DFT results

[PET-OMat-S (machine-learned potential)] Ni2PdZrSi4 in Pm, no. 6, (001) plane strained biaxially by +3%: volume = 15 Å³/atom
[LDA] ZrLaBr2 in R3m, no. 160, (0001) plane strained biaxially by +0.5%: volume = 28 Å³/atom
[CHGNet 0.3.0 (machine-learned potential)] CsCl-type FeCo, -2% strain applied along the [110] axis: volume = 11 Å³/atom; vs experimental value: unstrained FeCo (Pm-3m): volume 11.66 Å³/atom (diffraction)
[PBEsol] AlInGa6N8 in P-42m, no. 111, (001) plane strained biaxially by +0.5%: volume = 12 Å³/atom
[PBE] KLi2AuO2 in I4mm, +0.5% uniaxial strain along [110]: volume = 15 Å³/atom
[r²SCAN] NbTa6C7 in R-3m, no. 166, P = 9 GPa: volume = 11 Å³/atom
[MACE-MPA-0 (machine-learned potential)] CuNi2Ru2 in C2/m, no. 12, (100) plane strained biaxially by -1.6%: volume = 12 Å³/atom
[LDA] α-cristobalite SiO2: volume = 13 Å³/atom; vs experimental value: volume 14.27 Å³/atom (296 K, diffraction)
[r²SCAN] RbYOTe in Pmm2: volume = 34 Å³/atom
[PBE] ZrHfGeSiO8 in I-4, no. 82, +0.75% strain applied along the [100] axis: volume = 10 Å³/atom
[PBEsol] Pt4MoTi in F-43m, no. 216: volume = 16 Å³/atom
[r²SCAN+rVV10] TaN in P63mc, no. 186: volume = 13 Å³/atom; vs experimental value: TaN (P6/mmm): volume 11.31 Å³/atom (diffraction)
[PBE+D3(BJ)] Bi2S3 in R-3m, no. 166: volume = 25 Å³/atom; vs experimental value: Bi2S3 (Pnma): volume 24.91 Å³/atom (diffraction)
[PET-OMAD-S (machine-learned potential)] phenacite-type Ge3N4, (0001) plane strained biaxially by -1%: volume = 12 Å³/atom
[PET-MAD-S 1.6 (machine-learned potential)] zinc-blende GaN: volume = 11 Å³/atom; vs experimental value: GaN (P63mc): volume 11.52 Å³/atom (diffraction)
[LDA] AgTi2 in I4/mmm, no. 139, -1.5% strain applied along the [110] axis: volume = 16 Å³/atom
[MACE-MPA-0 (machine-learned potential)] α-CTa2 in P-3m1, no. 164: volume = 14 Å³/atom; vs experimental value: volume 13.77 Å³/atom (293 K, diffraction)
[PET-OMAD-S (machine-learned potential)] Ta2NS in Amm2, no. 38, -1.2% strain applied along the [010] axis: volume = 14 Å³/atom
[LDA] SnCdO2 in P4mm, no. 99, P = 0.5 GPa: volume = 16 Å³/atom
[PBE] AgCoV in Imm2, no. 44, (001) plane strained biaxially by -1.5% (remark: doubtful): volume = 14 Å³/atom
[PBEsol] Al4SnZnO8 in C2/m, no. 12, (001) plane strained biaxially by -0.75%: volume = 11 Å³/atom
[PET-OMAD-S+D3(BJ) (machine-learned potential)] ε-InSe, (0001) plane strained biaxially by -1.5%: volume = 27 Å³/atom
[PET-OMAD-S (machine-learned potential)] NbV2N3 in P-6, no. 174, (0001) plane strained biaxially by +1.5%: volume = 10 Å³/atom
[PBEsol] V3Co in Pm-3n, +0.8% biaxial strain in the (001) plane: volume = 12 Å³/atom